Q: What does vdW-DF-cx give for Cd2SSe [P-4m2] (+1.5% biaxial strain in the (001) plane) (remark: without LO-TO splitting)?
A: The top zone-centre optical mode is 256 cm⁻¹.

Q: What does SevenNet-0 (machine-learned potential) give for orthorhombic Pb$_{2}$HfTiO$_{6}$ [Amm2] (remark: without LO-TO splitting)?
A: The top zone-centre optical mode is 683 cm⁻¹.

Q: What does LDA give for monoclinic Sn$_{2}$ZrSiGe$_{4}$ [Pm] (remark: without LO-TO splitting)?
A: The top zone-centre optical mode is 345 cm⁻¹.

Measurements on AlN (F-43m) find a highest zone-centre phonon of 646 cm⁻¹ (film, infrared spectroscopic ellipsometry).
Task: estimate the r2SCAN+D4 result for AlN (+3% biaxial strain in the (0001) plane) (remark: without LO-TO splitting).
Answer: top zone-centre optical mode 725 cm⁻¹

Experiment gives unstrained GaAs (F-43m) a highest zone-centre phonon of 269.1 cm⁻¹ (polycrystal, 295 K, micro-Raman).
Q: What does GFN1-xTB (tight binding) give for GaAs (-0.8% biaxial strain in the (001) plane) (remark: without LO-TO splitting)?
A: The top zone-centre optical mode is 216 cm⁻¹.

Q: What does MACE-MPA-0 (machine-learned potential) give for InGaN2 [R3m] (remark: without LO-TO splitting)?
A: The top zone-centre optical mode is 636 cm⁻¹.

Task: estimate the GFN1-xTB (tight binding) result for trigonal Ga$_{6}$SbAs$_{5}$ [P3m1] (remark: without LO-TO splitting).
Answer: top zone-centre optical mode 246 cm⁻¹

Task: estimate the rev-vdW-DF2 result for hexagonal B$_{2}$NP [P$\bar{6}$m2] (remark: without LO-TO splitting).
Answer: top zone-centre optical mode 1339 cm⁻¹

Task: estimate the PBE result for B19 TiPd (+4.5% uniaxial strain along [010], other dimensions held) (remark: without LO-TO splitting).
Answer: top zone-centre optical mode 204 cm⁻¹

Q: What does PBEsol give for rhombohedral TlAlPAs [R3m] (remark: without LO-TO splitting)?
A: The top zone-centre optical mode is 408 cm⁻¹.

Q: What does PBEsol give for tetragonal Hf$_{2}$AgCd [P4mm] (remark: without LO-TO splitting)?
A: The top zone-centre optical mode is 167 cm⁻¹.

Q: What does LDA give for monoclinic Li$_{2}$SeO$_{3}$ [Cc] (remark: without LO-TO splitting)?
A: The top zone-centre optical mode is 792 cm⁻¹.

Q: What does PET-OMAD-S (machine-learned potential) give for trigonal CdZnO$_{2}$ [P3m1] (-2.25% biaxial strain in the (0001) plane) (remark: without LO-TO splitting)?
A: The top zone-centre optical mode is 553 cm⁻¹.

As measured, unstrained Sb (R-3m) has a highest zone-centre phonon of 155.8 cm⁻¹ (single crystal, 7 K, femtosecond pump-probe reflectivity).
Q: What does r2SCAN give for gray antimony (Sb) (-1.5% uniaxial strain along [1-100]) (remark: without LO-TO splitting)?
A: The top zone-centre optical mode is 158 cm⁻¹.

Experimentally, CaCN2 (R-3m) has a highest zone-centre phonon of 2031 cm⁻¹ (powder, IR absorption).
Task: estimate the r2SCAN result for CaCN2 [R-3m] (remark: without LO-TO splitting).
Answer: top zone-centre optical mode 2102 cm⁻¹

Q: What does Stillinger-Weber (force field) give for tetragonal Hg$_{5}$SSe$_{4}$ [I$\bar{4}$m2] (remark: without LO-TO splitting)?
A: The top zone-centre optical mode is 336 cm⁻¹.

Q: What does PBEsol give for monoclinic SnGe$_{3}$O$_{8}$ [P2] (+1% uniaxial strain along [001]) (remark: without LO-TO splitting)?
A: The top zone-centre optical mode is 764 cm⁻¹.

Task: estimate the r2SCAN result for hexagonal CaZnO$_{2}$ [P$\bar{6}$m2] (remark: without LO-TO splitting).
Answer: top zone-centre optical mode 535 cm⁻¹

Q: What does EAM (force field) give for PtAl2 [I4/mmm] (-3% biaxial strain in the (001) plane) (remark: doubtful: it relaxed to a cell whose proportions differ from the given one's by over 8%; without LO-TO splitting)?
A: The top zone-centre optical mode is 280 cm⁻¹.

Task: estimate the vdW-DF result for TiOS [P3m1] (remark: without LO-TO splitting).
Answer: top zone-centre optical mode 466 cm⁻¹

Task: estimate the PET-MAD-S 1.6 (machine-learned potential) result for cubic Cs$_{2}$SnI$_{6}$ [Fm$\bar{3}$m] (-1.5% biaxial strain in the (001) plane) (remark: without LO-TO splitting).
Answer: top zone-centre optical mode 160 cm⁻¹

Task: estimate the LDA result for cubic Li$_{2}$NaSb [Fm$\bar{3}$m] (on the lattice of Li2NaBi) (remark: without LO-TO splitting).
Answer: top zone-centre optical mode 284 cm⁻¹

Experimentally, GeO2 (rutile-type, P42/mnm) has a highest zone-centre phonon of 873 cm⁻¹ (300 K, micro-Raman spectroscopy).
Task: estimate the PBE result for β-quartz GeO$_{2}$ (remark: without LO-TO splitting).
Answer: top zone-centre optical mode 974 cm⁻¹

Task: estimate the PBE result for orthorhombic TiSiO$_{4}$ [Cmmm] (+1.6% biaxial strain in the (010) plane, other dimensions held) (remark: without LO-TO splitting).
Answer: top zone-centre optical mode 801 cm⁻¹

Experiment gives unstrained C (diamond, Fd-3m) a highest zone-centre phonon of 1332 cm⁻¹ (single crystal, Raman).
Q: What does GFN1-xTB (tight binding) give for rhombohedral C [R$\bar{3}$m] (-2% biaxial strain in the (0001) plane) (remark: without LO-TO splitting)?
A: The top zone-centre optical mode is 1631 cm⁻¹.

Q: What does SevenNet-0 (machine-learned potential) give for tetragonal Sr$_{6}$CN$_{2}$Se [P4/mmm] (remark: without LO-TO splitting)?
A: The top zone-centre optical mode is 418 cm⁻¹.

Task: estimate the PBE result for SrIr2 [Fd-3m] (remark: without LO-TO splitting).
Answer: top zone-centre optical mode 182 cm⁻¹

Task: estimate the PBE result for CuPt-ordered GaAlAs$_{2}$ [R3m] (-1% biaxial strain in the (0001) plane) (remark: without LO-TO splitting).
Answer: top zone-centre optical mode 352 cm⁻¹

Task: estimate the MACE-MPA-0 (machine-learned potential) result for HfSi3C2Ge2 [P3m1] (remark: without LO-TO splitting).
Answer: top zone-centre optical mode 772 cm⁻¹

Task: estimate the SevenNet-0+D3(BJ) (machine-learned potential) result for double perovskite Ba$_{2}$ScNbO$_{6}$ (remark: without LO-TO splitting).
Answer: top zone-centre optical mode 772 cm⁻¹

Measurements on unstrained Cu2O (Pn-3m) find a highest zone-centre phonon of 79 meV, or 637 cm⁻¹ (Γ4- (Γ15-) mode).
Task: estimate the revPBE+D3 result for cuprite (Cu$_{2}$O) (-1.2% biaxial strain in the (111) plane) (remark: without LO-TO splitting).
Answer: top zone-centre optical mode 627 cm⁻¹

Q: What does PBEsol give for rhombohedral Al$_{2}$PAs [R3m] (-0.5% uniaxial strain along [0001]) (remark: without LO-TO splitting)?
A: The top zone-centre optical mode is 421 cm⁻¹.